First-principles data

MACE-MPA-0 (machine-learned potential) predicts that triclinic ZrTa2AlC4 (No. 1) has a volume of 11.4 Å³/atom.
PET-OMAD-S (machine-learned potential) predicts that tetragonal Ti3Ru2Cu (No. 123) has a volume of 14.1 Å³/atom.
r²SCAN+D4 predicts that tetragonal Cs2CaCl2I2 (No. 139) has a volume of 40.6 Å³/atom.
SCAN+rVV10 predicts that orthorhombic SiTe (silicon monotelluride) (No. 36) has a volume of 28.6 Å³/atom.
r2SCAN meta-GGA gives monoclinic Mg2ZrAu2Ga2 (No. 12) a volume of 18.7 Å³/atom.
HSE06+D3 predicts that orthorhombic ZrI2Cl (No. 38) has a volume of 38.2 Å³/atom.
r2SCAN meta-GGA gives tetragonal Nb4BSi (No. 124) a volume of 15.0 Å³/atom.
r2SCAN meta-GGA gives orthorhombic LaYSc2O6 (No. 31) a volume of 12.8 Å³/atom.
HSE06 hybrid DFT predicts that tetragonal Ga2Se2Te (No. 109) has a volume of 29.4 Å³/atom. As measured, it has a volume of 28.26 Å³/atom (diffraction).
r2SCAN meta-GGA gives tetragonal LaScPt2 (No. 123) a volume of 20.9 Å³/atom.
PET-MAD-S 1.6 (machine-learned potential) gives monoclinic Sr3Hg2SnGe (No. 15) a volume of 31.2 Å³/atom.
SevenNet-0 (machine-learned potential) gives orthorhombic La2RhSn4 (No. 38) a volume of 27.1 Å³/atom.
MACE-MPA-0 (machine-learned potential) predicts that cubic Cr4Fe8AlGa3 (No. 215) has a volume of 12.5 Å³/atom.
r2SCAN meta-GGA gives tetragonal RuNi2Pt2Pd (No. 119) (remark: doubtful) a volume of 13.5 Å³/atom.
PET-OMAD-S (machine-learned potential) gives orthorhombic Ti7Rh (No. 71) a volume of 16.0 Å³/atom.
SevenNet-l3i5 (machine-learned potential) predicts that WIr3Co2 (C2/m) has a volume of 13.6 Å³/atom.
r2SCAN meta-GGA predicts that Mg4RhAu2Ag (R-3m) has a volume of 16.8 Å³/atom.
GGA-PBEsol predicts that tetragonal RbCuCl3 (rubidium copper trichloride) (No. 139) has a volume of 23.2 Å³/atom. As measured, RbCuCl3 (Pbcn) has a volume of 25.63 Å³/atom (diffraction).
r2SCAN meta-GGA gives Ca4As7P (Cm) a volume of 22.7 Å³/atom.
MACE-MPA-0 (machine-learned potential) gives tetragonal PtNiRu2 (No. 99) a volume of 13.7 Å³/atom.
GGA-PBEsol predicts that tetragonal U2Ni2In (No. 127) has a volume of 18.2 Å³/atom.
SG4 gives tetragonal CeCo2B2C (No. 139) a volume of 10.6 Å³/atom.
HSE06 hybrid DFT gives orthorhombic CsKNiCl5 (No. 44) a volume of 31.8 Å³/atom.
GGA-PBEsol predicts that triclinic Cs6Sn2BiSb5 (No. 1) (remark: doubtful: it relaxed to a cell whose proportions differ from the given one's by over 8%) has a volume of 43.9 Å³/atom.
r2SCAN meta-GGA predicts that hexagonal ZrPtZn (No. 189) has a volume of 17.4 Å³/atom.
EAM (force field) gives monoclinic Ni2Fe2Co2Pd (No. 6) a volume of 11.8 Å³/atom.
SevenNet-l3i5 (machine-learned potential) gives tetragonal YSc4Ir5 (No. 123) a volume of 17.6 Å³/atom.
GGA-PBEsol predicts that monoclinic BeAg2SiTe2Se2 (No. 5) has a volume of 24.4 Å³/atom.
r²SCAN+SOC gives MgTi2Nb (P4/mmm) a volume of 18.6 Å³/atom.
PET-OMat-S (machine-learned potential) predicts that tetragonal MgZnO2 (No. 141) has a volume of 9.9 Å³/atom.
r2SCAN meta-GGA predicts that orthorhombic Ir4SnPb3 (No. 44) has a volume of 20.7 Å³/atom.
GGA-PBEsol predicts that HfZr2MoC4 (C2/m) has a volume of 11.8 Å³/atom.